DFT results

formula	symmetry	case	theory	remark	result	expt.
GaAl4Sb5	Cm, No. 8	-	PBE0@PBE	-	calculated lowest direct band-gap energy E_dir 2.097 eV	Al0.8Ga0.2Sb (alloy, F-43m): band gap 1.49 eV (300 K, cast ingot, p-type 8.6e17 to 2.8e18 cm-3, optical)
Ni2AuIn3	Cccm, No. 66	under 5 GPa pressure	LDA	-	DOS near E_F (about ±0.4 eV) 0.428 states/eV per atom	-
Zr2GeO6	I4/mmm, No. 139	-	rigid-ion Morse (force field)	without LO-TO splitting	top zone-centre optical mode 906 cm^-1	-
TaSiCSn	Cm, No. 8	under 0.5 GPa pressure	r2SCAN	-	calculated electronic band gap 0.00 eV	-
BaPbTi2O6	Pmm2	+4.5% shear strain between [001] and [010]	MACE-MPA-0 (machine-learned potential)	doubtful: it relaxed to a cell whose proportions differ from the given one's by over 8%	energy difference ΔE with respect to the unstrained lattice 5.185 meV per atom; tangential stress 2.668 GPa	-
Zn4TeO7	F-43m, No. 216	-	PET-MAD-S 1.6 (machine-learned potential)	-	G_VRH 33.49 GPa; E_VRH 93.02 GPa; C11 159.5 GPa; C12 129.6 GPa; C44 56.97 GPa; Poisson's ratio from the Hill-averaged bulk and shear moduli 0.389	-
Hf2C	R-3m, No. 166	-	PET-OMat-S (machine-learned potential)	without LO-TO splitting	top zone-centre optical mode 588 cm^-1	-
La3Al3N2O6	Cm, No. 8	+2.4% [001] uniaxial strain	HSE06@PBE	-	calculated electronic band gap 3.62 eV	-
NaAgNb2O6	R3, No. 146	-	vdW-DF2	doubtful: the result may have an error that comes from the set-up or the analysis	CBM effective mass 1.05 m_e	-
KAgCoO2	P-1	-	r2SCAN	-	magnetization M 0.10 Bohr magnetons per atom	-
Si3CGe2	Imm2, No. 44	-	SevenNet-l3i5 (machine-learned potential)	doubtful: it relaxed to a cell whose proportions differ from the given one's by over 8%	cell volume per atom 17.4 A^3/atom	-
Ni2PI	Cm	+2.4% biaxial strain in the (001) plane	PBE+SOC	-	calculated electronic band gap 0.00 eV	-
ScCu2GaO4	P-3m1, No. 164	biaxially strained by +3% in the (0001) plane	MACE-MPA-0 (machine-learned potential)	without LO-TO splitting	top zone-centre optical mode 674 cm^-1	-
Pt2In3Ga	P-4m2, No. 115	-1% [100] uniaxial strain	PBE	-	DOS near E_F (about ±0.2 eV) 0.410 states/eV per atom; energy difference ΔE with respect to the unstrained lattice 0.447 meV per atom; stress along the uniaxial loading direction (positive for tension) -0.681 GPa	-
layered LiCoO2	R-3m	-0.5% biaxial strain in the (11-20) plane	PBEsol	doubtful	hole conductivity effective mass (directional harmonic mean) 3.545 m_e	-
NaSbSeTe	R3m, No. 160	-	PBEsol	-	calculated lowest direct band-gap energy E_dir 1.202 eV	-
MoO3	Ama2, No. 40	-	r2SCAN	-	calculated electronic band gap 2.47 eV	MoO3 (orthorhombic layered, Pnma): band gap 3.0 eV
TiRuO4	P2_1/c, No. 14	+3% (010) biaxial strain, out-of-plane dimension fixed	LDA	-	calculated electronic band gap 0.00 eV	-
trigonal Te	-	-	PBEsol	-	bulk modulus B 37 GPa	bulk modulus 23 GPa (298 K)
GaBO2S	Ima2, No. 46	sheared by +1.2% between the [010] and [001] axes	PBE	-	energy difference ΔE with respect to the unstrained lattice 0.125 meV per atom; tangential stress 0.248 GPa	-
In5GaSe6	-	sheet, +1% biaxial strain in its plane	BLYP	doubtful	VBM depth below vacuum 5.62 eV	-
HfTi2GeO8	Imm2	-	PBE	-	CBM effective mass 0.89 m_e	-
HfZr5N6	P2/m, No. 10	-	PET-OMat-S (machine-learned potential)	-	softest optical mode frequency at q = 0 (negative if unstable) 112.0 cm^-1	-
GaAl2Sb2As	P3m1, No. 156	biaxially strained by +3% in the (10-10) plane	PBE	-	energy difference ΔE with respect to the unstrained lattice 14.82 meV per atom; average in-plane normal stress (+ tensile, − compressive) 2.851 GPa	-